According to r2SCAN+rVV10, CsRbAgTeBr [Cmc21] has a theoretical energy band gap of 1.05 eV.
According to r²SCAN, CuNi<sub>3</sub>Ti [P-3m1, no. 164] has a ΔH<sub>f</sub> of -0.35 eV per atom.
According to r²SCAN, the (10-13) H<sub>2</sub>LaNiSn surface [P6<sub>3</sub>/mmc, no. 194] (NM calculation) has a work function φ of 3.45 eV.
According to HSE06, α-Na<sub>2</sub>O<sub>5</sub>Si<sub>2</sub> has a theoretical minimum direct energy gap of 6.45 eV.
According to r²SCAN, Bi<sub>5</sub>Ir<sub>3</sub>Mo<sub>12</sub>O<sub>48</sub> [P1, no. 1] has a ΔH<sub>f</sub> of -1.80 eV per atom.
According to r2SCAN+rVV10, Th2GeSe [I41/amd] has an atomic volume of 27.1 Å3/atom.
At the r²SCAN level, the (10-10) surface of Ti3Ga2N2 [P63/mmc] shows a work function φ of 3.57 eV.
At the evGW0 level, Sr2AlNbO6 [Fm-3m] shows a theoretical energy band gap of 5.41 eV.
At the HSE06 level, Cu3PTe4 [I-42m] shows a theoretical energy band gap of 0.00 eV.
According to r2SCAN+U, HfO<sub>8</sub>W<sub>2</sub> [P-3m1, no. 164] has a theoretical energy band gap of 4.34 eV.
At the r²SCAN level, Au<sub>2</sub>Ir<sub>3</sub>Mn<sub>2</sub> [I4/mmm, no. 139] shows a magnetic moment of 0.00 μB/atom.
According to r2SCAN+rVV10, the (001) Na<sub>2</sub>S<sub>4</sub>Se surface [P2<sub>1</sub>/c, no. 14] has a semilocal IP of 5.25 eV and a CBM depth below vacuum (semi-local functional) of 3.82 eV.
According to r²SCAN, Ni<sub>2</sub>Sc<sub>3</sub>Zr<sub>3</sub> [Cm, no. 8] has a formation energy with respect to competing phases of 44 meV atom⁻¹ and a total density of states (TDOS) at E<sub>F</sub> of 1.08 per eV per atom.
According to r2SCAN+U, La<sub>2</sub>LiO<sub>16</sub>Sr<sub>6</sub>V<sub>3</sub> [C2/m, no. 12] has a bulk elastic modulus of 130 GPa.
According to HSE06, zircon-type LuO<sub>4</sub>V has a theoretical energy band gap of 4.48 eV. Experimentally, it has a band gap of 3.76 eV (optical absorption).
According to HSE06+D3, F<sub>3</sub>Pb [P2<sub>1</sub>/m, no. 11] has a theoretical minimum direct energy gap of 3.53 eV, a theoretical electronic band gap E<sub>g</sub> with SOC included of 3.37 eV, a ρ of 7.76 g cm⁻³ and a formation energy with respect to competing phases of 12 meV atom⁻¹.